At the GGA-PBE level, AuCuSn2 (space group Pmma, orthorhombic) shows a volume of 22 Å³/atom.
According to GGA-PBEsol, ordered Hg0.5Mg0.25Zn0.25S (space group P3m1, trigonal) (1/1 superlattice) has a volume of 23 Å³/atom.
At the PET-OMat-S+D3(BJ) (machine-learned potential) level, WSeS (space group P-6m2) (2 + 2 superlattice) shows a volume of 19 Å³/atom.
According to SevenNet-0 (machine-learned potential), tin antimonide (SnSb) (space group P6/mmm, hexagonal) (4/4 superlattice) has a volume of 29 Å³/atom. Experimentally, SnSb (Fm-3m) has a volume of 28.79 Å³/atom (diffraction).
At the PET-MAD-S 1.6 (machine-learned potential) level, ordered In0.25Ga0.25Al0.5N (space group P2221, orthorhombic) (2/2 superlattice) shows a volume of 12 Å³/atom.
At the GGA-PBE level, ordered In0.5Al0.25Ga0.25P0.25As0.75 (space group R3m, rhombohedral) (1/1 superlattice) shows a volume of 26 Å³/atom.
At the MACE-MPA-0 (machine-learned potential) level, Ga2CO (space group R3m, rhombohedral) shows a volume of 13 Å³/atom.
At the PBE+D3 level, AlGaP2 (space group P-4m2) (3 + 3 superlattice) shows a volume of 21 Å³/atom.
According to GGA-PBEsol, ordered Cd0.75Hg0.25Se0.25S0.25Te0.5 (space group P3m1, trigonal) (1/1 superlattice) has a volume of 30 Å³/atom.
According to rev-vdW-DF2, ordered Cd0.25Hg0.25Zn0.5Se0.5Te0.5 (space group Pmm2, orthorhombic) (2/2 superlattice) has a volume of 30 Å³/atom.
According to GGA-PBEsol, Ni (space group Fm-3m) has a volume of 10 Å³/atom. Measurements on Ni (Fm-3m) find a volume of 10.94 Å³/atom (293 K, diffraction).
At the GGA-PBEsol level, AlSbO3 (space group Pm-3m, cubic) shows a volume of 10 Å³/atom.